DFT results

PBEsol on HSE06 bands + SOC run on cubic magnesium silicide, -2% (111) biaxial strain finished: electron mobility (directional average, 300 K) = 577.6 cm²/(V s), electron mobility (strain-plane average, 300 K) = 476.9 cm²/(V s), out-of-plane component of the electron mobility μ_n under in-plane strain (300 K) = 778.9 cm²/(V s), hole mobility at 300 K averaged over x, y and z = 220.7 cm²/(V s), μ_h (strain-plane average, 300 K) = 292.5 cm²/(V s), hole mobility μ_⊥ at 300 K (perpendicular to the strain plane) = 76.99 cm²/(V s) [expt.: unstrained Mg2Si (Fm-3m): electron mobility = 400 cm²/(V s) (298 K); unstrained Mg2Si (antifluorite, Fm-3m): hole mobility = 70 cm²/(V s) (298 K)]
Tersoff (force field) run on silicon carbide (SiC) (I212121), +0.5% (001) biaxial strain (remark: doubtful: it relaxed to a cell whose proportions differ from the given one's by over 8%) finished: mean atomic volume = 11.2 Å³ per atom [expt.: unstrained SiC (R3m): volume = 10.35 Å³/atom (diffraction)]
DFT-PBEsol run on BaCuZnSn (R3m) finished: bulk modulus = 47 GPa
DFT-r2SCAN run on Sr4YSc7O16 (Pm), at 4 GPa finished: distance from scandium to the furthest atom in its first coordination sphere = 2.177 Å, relative change in volume ΔV/V_0 = -2.502 %
RPA@r2SCAN run on boron phosphide (BP) (R-3m) finished: formation energy = -0.41 eV/atom [expt.: BP (cubic, F-43m): formation enthalpy = -27.6 kcal/mol (298 K)]
DFT-r2SCAN run on Ir2NiAu2 (R-3m), on the lattice of Ir2Cu2Ni finished: density of electronic states g(E) within roughly 0.2 eV on either side of the Fermi level = 0.778 states/eV per atom
DFT-PBEsol run on BaScGeF (P4/nmm), (110) in-plane biaxial strain of +2%, no out-of-plane cell relaxation (remark: doubtful) finished: ε_s = 22.4
DFT-HSE06 run on VWTaRu (F-43m) (remark: doubtful: it includes the strain energy of another functional's geometry) finished: formation energy = -0.10 eV/atom
DFT-HSE06 run on Ca2Au4ZnGaIn2 (C222) finished: mean atomic volume = 22.3 Å³ per atom
DFT-PBEsol run on Ti5Cr (P4/mmm) finished: C33 = 147.4 GPa, C44 = 22.16 GPa, Poisson's ratio from the Hill-averaged bulk and shear moduli = 0.393, polycrystalline longitudinal sound velocity = 5.639 km/s, aggregate shear-wave velocity V_S = 2.369 km/s, θ_D from the mean sound velocity = 319.0 K
DFT-r2SCAN run on TiPtFeAl (I-4m2) finished: density of electronic states g(E) within roughly 0.4 eV on either side of the Fermi level = 0.454 states/eV per atom, DOS spin polarization near E_F = 30.50 %, largest on-site spin moment = 1.590 Bohr magnetons
r2SCAN+SOC run on TiVCSi (Pmm2) finished: density of electronic states g(E) within roughly 0.2 eV on either side of the Fermi level = 0.594 states/eV per atom
DFT (LDA) run on YIn2S3 (P-3m1), at the lattice parameters of YSc2S3 finished: density of electronic states g(E) within roughly 0.2 eV on either side of the Fermi level = 0.520 states/eV per atom
PBEsol+D3 run on Ag2ZnSiS4 (Pmn21), -2% (001) biaxial strain finished: mean atomic volume = 19.1 Å³ per atom
PET-OMat-S (machine-learned potential) run on Tl2SiCl6 (Fm-3m) (remark: without LO-TO splitting) finished: highest phonon wavenumber at q = 0 (without LO–TO splitting) = 387 cm^-1
vdW-DF run on InZrF5 (Imm2) finished: mean atomic volume = 22.9 Å³ per atom
PET-OMat-S+D3(BJ) (machine-learned potential) run on phosphorus (P) (R-3m) (remark: without LO-TO splitting) finished: highest phonon wavenumber at q = 0 (without LO–TO splitting) = 584 cm^-1 [expt.: P (orthorhombic A17 black phosphorus, Cmce): highest zone-centre phonon = 467 cm⁻¹ (Raman)]
rVV10 run on Sc2CH2 (P-3m1) finished: density of electronic states g(E) within roughly 0.2 eV on either side of the Fermi level = 0.132 states/eV per atom, G_H = 85.50 GPa, E_Hill = 206.4 GPa, C11 = 248.7 GPa, C12 = 61.56 GPa, C13 = 59.08 GPa
DFT-HSE06 run on BeHg3S4 (I-42m), +1% (001) biaxial strain finished: lowest zone-centre optic mode frequency (negative when imaginary) = 35.00 cm^-1
DFT-r2SCAN run on Rb2AuCuSe2 (C2/m) finished: mean bond length between the Rb site and its 9 nearest neighbours = 3.635 Å
DFT-r2SCAN run on KLaTi2O6 (P4/mmm) finished: calculated E_g^dir = 2.506 eV
DFT (LDA) run on HfZr2TiO8 (Cmm2) finished: formation energy = -3.68 eV/atom
AM05 run on HfTiGe4 (Amm2), +2.4% biaxial strain in the (001) plane finished: density of electronic states g(E) within roughly 0.2 eV on either side of the Fermi level = 0.364 states/eV per atom, strain energy = 14.50 meV per atom, mean in-plane stress (negative in compression) = 5.317 GPa
DFT-r2SCAN run on lithium gallium telluride (LiGaTe2) (R-3m) finished: density of electronic states g(E) within roughly 0.2 eV on either side of the Fermi level = 0.284 states/eV per atom, avg. Fermi velocity v_F = 4.182 10⁵ m/s, directionally averaged bare plasma frequency = 2.322 eV, free-carrier plasma energy in the ab plane = 2.643 eV, intraband plasma energy for polarisation parallel to the c axis = 1.485 eV, (ρλ)_avg over directions = 41.10 10⁻¹⁶ Ω m²
DFT-PBEsol run on MgY2Sc (P4/mmm) (remark: doubtful: it relaxed to a cell whose proportions differ from the given one's by over 8%) finished: C13 = 40.52 GPa, C33 = 45.93 GPa, C44 = 35.24 GPa, directionally averaged bare plasma frequency = 2.726 eV, free-carrier plasma energy in the ab plane = 2.877 eV, intraband plasma energy for polarisation parallel to the c axis = 2.393 eV
r2SCAN+rVV10 run on Pt2Al3 (P-3m1) finished: density of electronic states g(E) within roughly 0.2 eV on either side of the Fermi level = 0.164 states/eV per atom
SevenNet-0 (machine-learned potential) run on Gd3KNa2S6 (C2/m) finished: G_H = 22.92 GPa, E_Hill = 58.48 GPa, Poisson's ratio from the Hill-averaged bulk and shear moduli = 0.276, polycrystalline longitudinal sound velocity = 4.213 km/s, aggregate shear-wave velocity V_S = 2.345 km/s, θ_D from the mean sound velocity = 266.4 K
PET-OMat-S (machine-learned potential) run on PbSi3 (C2/m), at the lattice parameters of GeSi3 (remark: without LO-TO splitting) finished: highest phonon wavenumber at q = 0 (without LO–TO splitting) = 585 cm^-1
PBEsol+DMFT run on Ta3MoSi2 (Fmm2) finished: maximum long-time d-shell magnetic moment in the paramagnetic phase = 0.140 Bohr magnetons, largest unscreened (instantaneous) d-shell local moment = 1.757 Bohr magnetons, quasiparticle mass enhancement factor m*/m_b = 1.041
DFT-HSE06 run on MnNiAl (P4/nmm) finished: C33 = 264.1 GPa, C44 = 135.5 GPa, Poisson's ratio from the Hill-averaged bulk and shear moduli = 0.280, polycrystalline longitudinal sound velocity = 6.851 km/s, aggregate shear-wave velocity V_S = 3.785 km/s, θ_D from the mean sound velocity = 559.2 K
DFT-HSE06 run on AlTiZnGa (Pmmm) finished: formation energy = -0.42 eV/atom
DFT-PBEsol run on AgCu5 (Cmmm) finished: bulk modulus = 157 GPa